Computed values

PBE+D3 run on BiCu3S3 (P212121, orthorhombic) (remark: it relaxed far from the starting structure) finished: formation energy = -0.22 eV/atom [measured: formation enthalpy -209.9 kJ/mol (powder, 298 K, EMF with solid electrolyte)]